Calculated properties

## monoclinic BST 50/50 (Pm, no. 6)
PBE0+D3(BJ)-ATM results
calculated band gap: 4.5 eV
experiment: Ba0.5Sr0.5TiO3 (alloy, Pm-3m): optical gap 3.96 eV (film)

## tetragonal magnesium antimonate (P-42<sub>1</sub>m, no. 113)
r2SCAN meta-GGA results
atomic volume: 12 A^3/atom
experiment: MgSb2O6 (P42/mnm): volume 10.97 Å³/atom (diffraction)

## 1T-hafnium(IV) selenide (P-3m1, no. 164)
HSE06 hybrid DFT results
calculated band gap: 0.9 eV
experiment: band gap 1.1 eV

## willemite-II Si3N4 (I-43d)
DFT (PBE) results
total energy with respect to the P63/m structure: 99.38 meV per atom

## TiNbMo2 (C2/m), +4.5% shear strain between [001] and [010]
DFT-LDA results
density of states within about 0.2 eV of the Fermi energy: 1.046 states/eV per atom
mean Fermi speed: 4.796 10⁵ m/s
E(ε) − E(0): 7.975 meV per atom
σ<sub>shear</sub>: 3.647 GPa

## Mn3PtO (P-4m2), +0.8% uniaxial strain along [110]
r2SCAN meta-GGA results
atomic volume: 13 A^3/atom

## rhombohedral NiCo<sub>3</sub>Si<sub>4</sub> (R3, no. 146), (0001)-plane biaxial strain: -3%
PET-OMAD-S (machine-learned potential) results
atomic volume: 10 A^3/atom

## monoclinic Mo<sub>2</sub>MnRbO<sub>8</sub> (C2/m, no. 12)
PBE+U results
net spin moment: 0.0 Bohr magnetons per atom

## orthorhombic TiHf<sub>2</sub>SiO<sub>8</sub> (Cmm2, no. 35), (100)-plane biaxial strain: +1%
DFT (PBE) results
E(ε) − E(0): 3.815 meV per atom
average in-plane stress (σ<sub>xx</sub> + σ<sub>yy</sub>)/2 (tensile > 0): 5.527 GPa

## orthorhombic PbBaAsI (Pmm2, no. 25)
TPSS results
calculated band gap: 0.2 eV

## TlSbSTe (Pmm2)
DFT-LDA results
atomic volume: 27 A^3/atom

## 3C-carborundum (F-43m, no. 216)
vdW-DF-cx results
atomic volume: 11 A^3/atom
experiment: volume 10.35 Å³/atom (diffraction)

## monoclinic GdAsP<sub>2</sub> (C2/m, no. 12)
PBE+U results
enthalpy of formation: -0.6 eV atom⁻¹

## orthorhombic NbScSr<sub>2</sub>O<sub>6</sub> (Pmm2, no. 25)
MACE-MPA-0 (machine-learned potential) results
atomic volume: 14 A^3/atom

## Ga4AlP2As3 (I-4m2)
GFN1-xTB (tight binding) results
stiffness matrix element C44: 42.07 GPa

## Cd2ZnTe3 (Imm2), -1% biaxial strain in the (010) plane
PW91 results
calculated band gap: 0.8 eV